First-principles data

In experiments on GaP (P63mc), the band gap is 2.19 eV (nanostructure, film, 10 K, photoluminescence excitation). DFT-HSE06 predicts that Fe substituting for Ga in wurtzite GaP in P63mc (1 in 18) (remark: doubtful) has a calculated widest DOS gap near the Fermi level EF of 1.041 eV.
In experiments on undoped GeO2 (rutile, P42/mnm), the band gap is 4.68 eV (10 K, optical absorption). DFT-HSE06 gives substitutional Pb on the Ge site (Pb_Ge) in argutite (GeO2) (1 out of 8) a calculated widest DOS gap near the Fermi level EF of 3.031 eV and a calculated E_gap (HOMO-LUMO) of 3.031 eV.
DD-r2SCANH predicts that a neutral Na antisite on the Li site (Na_Li) in SrLi2Na2P2 in R-3m (49-atom host supercell) has a calculated widest DOS gap near the Fermi level EF of 2.277 eV and a calculated E_gap (HOMO-LUMO) of 2.277 eV.
PBE0 gives substitutional Sb on the P site (Sb_P) (site 2 of 3) in Ga7NP3As3 in Cm (1 out of 9) (remark: doubtful: the cells may differ in a second way, such as a distortion that only some of them made, so their differences needn't come from the stated change) a calculated widest DOS gap near the Fermi level EF of 1.504 eV and a calculated E_gap (HOMO-LUMO) of 1.504 eV.
r2SCANh predicts that a neutral Ge antisite on the Sn site (Ge_Sn) (next to 2 Ge and 2 Si) in SnGe4Si in Cm (36-atom host supercell) (remark: doubtful) has a calculated widest DOS gap near the Fermi level EF of 0.614 eV and a calculated E_gap (HOMO-LUMO) of 0.614 eV.
DD-RSH-CAM gives Ag5InF8 in I-4 a calculated widest DOS gap near the Fermi level EF of 4.057 eV and a calculated E_gap (HOMO-LUMO) of 4.057 eV.
DFT-HSE06 predicts that a neutral In-site vacancy (V_In) (site 2 of 2) in GaIn2ScO6 in Cm (30-atom host supercell) (remark: doubtful) has a calculated widest DOS gap near the Fermi level EF of 1.239 eV.
Experiment gives undoped SnCdO3 (perovskite) a band gap of 3.0 eV. r2SCAN0 predicts that substitutional Bi on the Sn site (Bi_Sn) in SnCdO3 in P21/m (1 out of 6) (remark: doubtful) has a calculated widest DOS gap near the Fermi level EF of 1.213 eV.
HSE06+D3(BJ) predicts that substitutional P on the S site (P_S) (site 5 of 6) in PtZrHfS6 in P3m1 (1 out of 24) has a calculated widest DOS gap near the Fermi level EF of 0.673 eV, a calculated E_gap (HOMO-LUMO) of 0.673 eV, a total spin magnetic moment of the cell of 1 μ_B and a largest local spin magnetic moment μ_spin of 0.290 μ_B.
HSE12 gives a sheet of RuI3 (remark: doubtful) a calculated widest DOS gap near the Fermi level EF of 1.543 eV.
DFT-HSE06 predicts that AlGa5P5As in P3m1 has a calculated widest DOS gap near the Fermi level EF of 1.861 eV and a calculated E_gap (HOMO-LUMO) of 1.861 eV.
DD-RSH-CAM predicts that a neutral S-site vacancy (V_S) (3-fold site) in MnLa4OS6 in P63mc (24-atom host supercell) (remark: not the ground state) has a calculated widest DOS gap near the Fermi level EF of 2.020 eV, a calculated E_gap (HOMO-LUMO) of 0.801 eV, a total spin magnetic moment of the cell of 10 μ_B and a largest local spin magnetic moment μ_spin of 4.601 μ_B.